Computed values

| compound | symmetry | case | theory | remark | result | lab value |
|---|---|---|---|---|---|---|
| K2Se5Sn2 | #15 | at a pressure of 4.5 GPa | DFT (LDA) | - | mh* (harmonic average over directions) 0.654 m0 | - |
| alpha-GeTe | #160 | (0001)-plane biaxial strain: -0.75% | PET-OMat-S (machine-learned potential) | - | volume per atom 28.3 Å³/atom | unstrained GeTe (Fm-3m): volume = 27.16 Å³/atom (diffraction) |
| AlCuNiTi | #99 | - | WC | - | DOS within ~0.2 eV of EF 0.838 states/eV per atom; average Fermi velocity 3.492 10⁵ m/s; spin polarization around the Fermi energy 12.37 %; max. atomic spin moment ms 0.345 Bohr magnetons | - |
| O4TaY | #115 | at a pressure of 4.5 GPa | GW (G₀W₀@PBE) | - | computed electronic band gap 3.76 eV | O4TaY (phase not stated) at ambient pressure: optical gap = 5.0 eV (luminescence excitation spectrum) |
| ordered W0.5Mo0.5 | #146 | - | DFT-r2SCAN | - | volume per atom 16.1 Å³/atom | - |
| Co8NiB2Si4 | I-42m | - | DFT-PBE | - | max. atomic spin moment ms 0.220 Bohr magnetons | - |
| Cd3STe2 | #156 | - | DFT-PBEsol | doubtful: the gap is so narrow that the bands may be crossed or inverted | computed electronic band gap 0.13 eV | - |
| Ge4SSeTe2 | - | sheet | DFT-r2SCAN | doubtful | electron affinity χ 3.72 eV | - |